r2SCAN+rVV10 predicts that Na2TeO4 (P21/c) has an average volume per atom of 13.0 Å³/atom. In experiments on Na2TeO4 (P21/c), the volume is 13.20 Å³/atom (diffraction).
HSE06 predicts that orthorhombic perovskite TmLaO₃ has a ρ_calc of 8.05 g/cm³ and an E_hull (compound itself excluded from the hull) of 14 meV atom⁻¹.